{"compound": "NbAs", "space_group": "I41md", "system": "+2% biaxial strain in the (110) plane", "lab value": "unstrained NbAs (I41md): volume 17.39 Å³/atom (diffraction)", "method": "DFT (PBEsol)", "volume per atom [A^3/atom]": 18}
{"compound": "Ag3PO3", "space_group": "R3c", "method": "MACE-MPA-0 (machine-learned potential)", "remark": "without LO-TO splitting", "highest Γ-point phonon frequency [cm⁻¹]": 802}
{"compound": "CrAl5", "space_group": "P6_322", "system": "(0001) in-plane biaxial strain of -0.75%", "method": "DFT (PBE)", "volume per atom [A^3/atom]": 15}
{"compound": "PtAsCu6", "space_group": "Fm-3m", "method": "DFT (PBE)", "D_calc [g/cm^3]": 10.31, "mean NN distance [Å]": 2.647, "a-axis length [Å]": 7.487, "mean distance d_avg of the 12 nearest atoms from the As site [Å]": 2.647}
{"compound": "TiTa2Nb2N5", "space_group": "R3m", "method": "DFT (PBEsol)", "electronic density of states near the Fermi level (within about 0.2 eV) [states/eV per atom]": 0.460}
{"compound": "Al2NP", "space_group": "P-3m1", "method": "PET-OMat-S (machine-learned potential)", "heat of formation [eV atom⁻¹]": -0.3}
{"compound": "ZrTaCSi", "space_group": "R3m", "method": "DFT (PBEsol)", "volume per atom [A^3/atom]": 15}
{"compound": "CdPbS2", "space_group": "P4/mmm", "method": "PBEsol+D3(BJ)", "volume per atom [A^3/atom]": 22}
{"compound": "RuCo2NiSi8", "space_group": "P2/m", "method": "revTPSS", "remark": "doubtful: it includes the strain energy of another functional's geometry", "heat of formation [eV atom⁻¹]": -0.5}
{"compound": "KLaNbRuO6", "space_group": "F-43m", "system": "ε_[111] = -1.5%, uniaxial", "method": "SevenNet-l3i5 (machine-learned potential)", "energy difference ΔE with respect to the unstrained lattice [meV per atom]": -1.357, "applied uniaxial stress (σ > 0 for tension) [GPa]": -2.835}
{"compound": "half-Heusler HfNiSn", "space_group": "F-43m", "method": "PET-OMat-S+D3(BJ) (machine-learned potential)", "remark": "without LO-TO splitting", "highest Γ-point phonon frequency [cm⁻¹]": 231}
{"compound": "Cd2SSe", "space_group": "P3m1", "system": "ε_[0001] = +2%, uniaxial", "method": "PBE+D3(BJ)", "energy difference ΔE with respect to the unstrained lattice [meV per atom]": 2.001, "applied uniaxial stress (σ > 0 for tension) [GPa]": 1.248}